[PBEsol] D022 tantalum trialuminide [I4/mmm]: density of states within about 0.2 eV of the Fermi level = 0.157 states/eV per atom, mean Fermi velocity = 3.501 10⁵ m/s, shear modulus (Hill average) = 109.6 GPa, Young's modulus (Hill average) = 260.4 GPa, elastic constant C11 = 260.1 GPa, elastic constant C12 = 102.6 GPa
[PBEsol] AlBNP [P3m1]: electron effective mass = 0.42 m_e
[PBEsol] CaSnN2 [R-3m] (remark: doubtful: the gap is so narrow that the bands may be inverted): hole mass (harmonic mean over directions) = 0.785 m_e
[r2SCAN] NiAs-type titanium arsenide: density of states within about 0.2 eV of the Fermi level = 0.766 states/eV per atom, Drude plasma energy (mean over directions) = 3.573 eV, Drude plasma energy (in the basal plane) = 3.144 eV, Drude plasma energy (along c) = 4.305 eV, resistivity times mean free path, ρλ (mean over directions) = 13.09 10⁻¹⁶ Ω m², resistivity times mean free path, ρλ (in the basal plane) = 16.64 10⁻¹⁶ Ω m²
[LDA] B2 CoAl [Pm-3m] (remark: without LO-TO splitting): highest zone-center phonon = 347 cm-1
[PET-OMAD-S (machine-learned potential)] copper indium sulfide (CuInS2) [R-3m]: lowest optical phonon at the zone centre (negative if imaginary) = 72.35 cm⁻¹
[TASK] cesium auride (CsAu) [Pm-3m], -2.4% biaxial strain in the (110) plane: hole mass (harmonic mean over directions) = 0.221 m_e
[EAM (force field)] ordered W0.75Mo0.25 [P4/mmm]: bulk modulus = 294 GPa
[PBEsol] AuGa2 [Fm-3m]: lowest optical phonon at the zone centre (negative if imaginary) = 142.5 cm⁻¹, electron-phonon coupling constant λ = 0.517, electrons' mean free path at 300 K = 11.42 nm [experiment: electron–phonon coupling constant 0.442 (fluorite, single crystal, by McMillan's formula, from measured Tc, assuming mu* = 0.1)]
[PBEsol] wurtzite silicon carbide, +0.8% biaxial strain in the (0001) plane: volume = 10.5 Å³/atom [experiment: unstrained SiC (P63mc): volume 10.34 Å³/atom (diffraction)]
[GW (G0W0 from PBE)] alpha-magnesium hydride [P42/mnm]: calculated band gap = 5.66 eV
[HSE06] AlBP2 [P3m1], +1.5% uniaxial strain along [1-100]: calculated band gap = 1.03 eV